[PBE+D3] normal spinel MgAl2O4: C33 = 263 GPa, C44 = 144 GPa, C66 = 144 GPa [lab value: C44 157.58 GPa (spinel, single crystal, 298 K)]
[GGA-PBEsol] hexagonal close-packed Lu: C33 = 103 GPa, C44 = 34.3 GPa, C66 = 35.0 GPa [lab value: C33 81.83 GPa (hcp, single crystal, 198 K), C44 26.8 GPa (single crystal), C66 28.5 GPa (hcp, single crystal, 147.4 K)]
[PBE+D3] MnSiO3 (P2_1/c) (remark: D3 may have made this false): C33 = 233 GPa, C44 = 52.5 GPa, C66 = 39.8 GPa
[r²SCAN] CaCu5-type LaNi5: C33 = 280 GPa, C44 = 66.1 GPa, C66 = 50.4 GPa [lab value: C33 230 GPa (hexagonal), C44 59.9 GPa (hexagonal)]
[revPBE+D3] BaMn2P2 (I4/mmm): C33 = 127 GPa, C44 = 61.4 GPa, C66 = 92.7 GPa
[HSE] chalcopyrite CdGeAs2: C33 = 83.7 GPa, C44 = 43.5 GPa, C66 = 40.9 GPa [lab value: C33 86.6 GPa (single crystal), C44 42.1 GPa (tetragonal, single crystal, 298 K), C66 42.3 GPa (single crystal)]
[revPBE] hauerite (MnS2) (Pa-3): C33 = 93.0 GPa, C44 = 33.0 GPa, C66 = 33.0 GPa
[r2SCANh] chalcopyrite CuGaSe2 (I-42d): C33 = 98.7 GPa, C44 = 44.9 GPa, C66 = 44.9 GPa
[PBE+D3] filled skutterudite CeRu4Sb12: C33 = 217 GPa, C44 = 47.8 GPa, C66 = 47.8 GPa
[MS2] CsH2PO4 (P21/m): C33 = 33.7 GPa, C44 = 10.9 GPa, C66 = 6.2 GPa
[r2SCANh] fcc Ni: C33 = 316 GPa, C44 = 133 GPa, C66 = 133 GPa [lab value: C44 124.7 GPa (fcc)]
[AM05] C11b WSi2: C33 = 578 GPa, C44 = 218 GPa, C66 = 220 GPa [lab value: C33 552.3 GPa, C44 211.6 GPa, C66 217.5 GPa]
[HSE] scheelite-type BaWO4: C33 = 81.7 GPa, C44 = 27.2 GPa, C66 = 32.3 GPa
[vdW-DF2] D024 TiNi3: C33 = 290 GPa, C44 = 67.5 GPa, C66 = 82.7 GPa
[GGA-PBE] TmPO4 (I41/amd): C33 = 365 GPa, C44 = 77.2 GPa, C66 = 22.4 GPa [lab value: C44 67 GPa (zircon, earlier measurement), C66 16 GPa (zircon, earlier measurement)]
[r2SCAN0] GdVO4 (I4_1/amd): C33 = 335 GPa, C44 = 49.4 GPa, C66 = 14.9 GPa
[HSEsol] fcc Ca (Fm-3m): C33 = 23.2 GPa, C44 = 17.4 GPa, C66 = 17.4 GPa [lab value: C44 16 GPa]
[HSE] spinel MnFe2O4 (Fd-3m): C33 = 234 GPa, C44 = 89.3 GPa, C66 = 89.3 GPa
[vdW-DF2] zinc-blende GaP (F-43m): C33 = 106 GPa, C44 = 57.1 GPa, C66 = 57.1 GPa [lab value: C44 70 GPa]
[RPBE] ZrSiS (P4/nmm): C33 = 156 GPa, C44 = 80.7 GPa, C66 = 117 GPa
[r²SCAN] α-Co2SiO4: C33 = 308 GPa, C44 = 67.3 GPa, C66 = 51.1 GPa
[revTPSS] ThO2 (Fm-3m): C33 = 362 GPa, C44 = 76.6 GPa, C66 = 76.6 GPa [lab value: C44 79.48 GPa (fluorite, single crystal, 300 K, time-domain Brillouin scattering)]
[r2SCAN+D3] H-phase Ti2CS: C33 = 391 GPa, C44 = 175 GPa, C66 = 129 GPa
[GGA-PBEsol] half-Heusler TiCoSb (F-43m): C33 = 287 GPa, C44 = 73.7 GPa, C66 = 73.7 GPa